Benchmark for scheelite SrWO4 (I41/a)

### Density
| source | value | notes |
|---|---|---|
| hybrid DFT (HSE06) | 6.26 g/cm³ | calculated |
| HSE06+D3 | 6.5 g/cm³ | calculated |
| HSEsol | 6.52 g/cm³ | calculated |
| r²SCANh | 6.36 g/cm³ | calculated |
| DFT-PBEsol | 6.408 g/cm³ | calculated |
| DFT-PBE | 6.099 g/cm³ | calculated |
| r²SCAN+rVV10 | 6.44 g/cm³ | calculated |
| DFT (r2SCAN) | 6.33 g/cm³ | calculated |
| r²SCAN+U | 6.33 g/cm³ | calculated |
| derived from the RPA on the volume (on r²SCAN's orbitals) | 6.36 g/cm³ | calculated |
| measured | 6.372 g/cm³ | tetragonal, X-ray |
| measured | 6.354 g/cm³ | scheelite |

### Bulk modulus
| source | value | notes |
|---|---|---|
| PET-OMat-S (machine-learned potential) | 62.22 GPa | calculated |
| r²SCAN+rVV10 | 78 GPa | calculated |
| DFT (r2SCAN) | 73.5 GPa | calculated |
| r²SCAN+U | 74 GPa | calculated |
| DFT-PBEsol | 71.59 GPa | calculated |
| hybrid DFT (HSE06) | 67.7 GPa | calculated |
| the RPA on the bulk modulus (on r²SCAN's orbitals) | 70 GPa | calculated |
| PET-OMAD-S (machine-learned potential) | 69.55 GPa | calculated |
| measured | 63 GPa | scheelite, powder, ADXRD in diamond-anvil cell |
| measured | 64 GPa | - |

### Lattice constant c
| source | value | notes |
|---|---|---|
| r²SCAN+D4 | 11.89 Å | calculated |
| DFT-PBE | 12.13 Å | calculated |
| MS2 | 11.94 Å | calculated |
| DFT-PBEsol | 11.84 Å | calculated |
| SCAN | 11.87 Å | calculated |
| DFT (LDA) | 11.58 Å | calculated |
| hybrid DFT (HSE06) | 11.99 Å | calculated |
| DFT (r2SCAN) | 11.94 Å | calculated |
| revTPSS | 11.95 Å | calculated |
| optB88-vdW | 11.98 Å | calculated |
| r²SCAN+D3 | 11.86 Å | calculated |
| r²SCAN0 | 11.87 Å | calculated |
| PBE0 | 11.96 Å | calculated |
| LAK | 12.03 Å | calculated |
| measured | 11.924 Å | tetragonal |

### Static dielectric constant
| source | value | notes |
|---|---|---|
| HSEsol | 8.79 | calculated |
| DFT (LDA) | 9.51 | calculated |
| r²SCAN0 | 8.32 | calculated |
| r²SCAN+rVV10 | 8.65 | calculated |
| r²SCAN+U | 8.7 | calculated |
| DFT (r2SCAN) | 8.671 | calculated |
| hybrid DFT (HSE06) | 8.9 | calculated |
| PBE0 | 8.84 | calculated |
| DFT-PBE | 9.56 | calculated |
| HSE06+D3 | 8.68 | calculated |
| revPBE+D3 | 9.35 | calculated |
| BLYP | 9.57 | calculated |
| DFT-PBEsol | 9.43 | calculated |
| B3LYP | 8.87 | calculated |
| measured | 7.9 | ceramic, microwave frequency |
| measured | 8.1 | scheelite, ceramic, at microwave frequency |
| measured | 8.6 | powder, microwave permittivity measurement |

### Lattice constant a
| source | value | notes |
|---|---|---|
| AM05 | 5.434 Å | calculated |
| B3LYP | 5.498 Å | calculated |
| r²SCAN+D3 | 5.411 Å | calculated |
| PBE0 | 5.445 Å | calculated |
| DFT-PBEsol | 5.418 Å | calculated |
| DFT (LDA) | 5.338 Å | calculated |
| revTPSS | 5.446 Å | calculated |
| hybrid DFT (HSE06) | 5.447 Å | calculated |
| vdW-DF2 | 5.539 Å | calculated |
| MS2 | 5.425 Å | calculated |
| r²SCANh | 5.423 Å | calculated |
| DFT (r2SCAN) | 5.433 Å | calculated |
| DFT-PBE | 5.487 Å | calculated |
| BLYP | 5.548 Å | calculated |
| measured | 5.408 Å | scheelite |
| measured | 5.419 Å | scheelite, 303 K, X-ray powder diffraction |
| measured | 5.4 Å | tetragonal |

### Formation energy
| source | value | notes |
|---|---|---|
| SCAN | -2.883 eV/atom | calculated |
| hybrid DFT (HSE06) | -2.688 eV/atom | calculated |
| revTPSS | -2.624 eV/atom | calculated |
| vdW-DF2 | -3.073 eV/atom | calculated |
| WC | -2.683 eV/atom | calculated |
| r²SCAN+U | -2.828 eV/atom | calculated |
| HSE06, corrected for spin-orbit coupling | -2.679 eV/atom | calculated |
| DFT (r2SCAN) | -2.89 eV/atom | calculated |
| PBE0 | -2.702 eV/atom | calculated |
| PET-MAD (a learned potential that was trained on r²SCAN), at its own relaxed structure and not DFT's | -2.902 eV/atom | calculated |
| r²SCAN+rVV10 | -2.923 eV/atom | calculated |
| DFT-PBE | -2.681 eV/atom | calculated |
| DFT-PBEsol | -2.71 eV/atom | calculated |
| DFT (LDA) | -3.001 eV/atom | calculated |
| measured | -1639.7 kJ/mol, or -2.8324 eV/atom | formation enthalpy, tetragonal, 298 K |
| measured | -1639 kJ/mol, or -2.832 eV/atom | formation enthalpy, 298 K, Barin's thermochemical tables |
| measured | -398.3 kcal/mol, or -2.879 eV/atom | formation enthalpy, 298 K |
| measured | -393 kcal/mol, or -2.84 eV/atom | formation enthalpy, 298 K |